HSEsol gives chalcopyrite silver thioaluminate a calculated maximum gap around the Fermi energy of 3.095 eV and a calculated energy gap between occupied and unoccupied states of 3.095 eV. In the lab, AgAlS2 (I-42d) shows a band gap of 3.13 eV (single crystal, room-temperature gap).
SOGGA gives a cadmium substitutional on iridium in Ba<sub>2</sub>IrO<sub>4</sub> in I4/mmm, #139 (1 out of 5) a density of states within about 0.4 eV of the Fermi energy of 0.474 states/eV per atom.
mBEEF gives BaCa<sub>2</sub>Mg in P4/mmm, #123 a density of states within about 0.2 eV of the Fermi energy of 1.193 states/eV per atom and a ⟨v<sub>F</sub>⟩ of 2.850 10⁵ m/s.
PBEsol gives VCo<sub>2</sub>Si<sub>3</sub> in R3m, #160 (remark: without LO-TO splitting) a highest optical phonon frequency at Γ of 378 cm-1.
HSE12s gives a neutral native arsenic interstitial in SrCu<sub>4</sub>As<sub>2</sub> in P4<sub>2</sub>/mnm, #136 (supercell size: 28 atoms) a density of states within about 0.4 eV of the Fermi energy of 0.187 states/eV per atom.
rVV10 gives a neutral Ca vacancy in CaI2 in R-3m (36-atom cell) (remark: doubtful: the moment doesn't fit the electron count, so bands are partly filled on this k-mesh) a total magnetization of the cell of 1.75 Bohr magnetons and a maximum atom-resolved spin moment of 0.205 Bohr magnetons.
r²SCAN gives the (110) surface of AuO in I41/a (7.2 Å film) an electron affinity (EA) of 6.18 eV.
HISS predicts that a neutral indium antisite on the iridium site in Mg<sub>2</sub>IrInO<sub>6</sub> in R3, #146 (supercell size: 40 atoms) (remark: not the ground state) has a calculated maximum gap around the Fermi energy of 1.917 eV, a calculated energy gap between occupied and unoccupied states of 0.391 eV, a total magnetization of the cell of 8 Bohr magnetons and a maximum atom-resolved spin moment of 1.338 Bohr magnetons.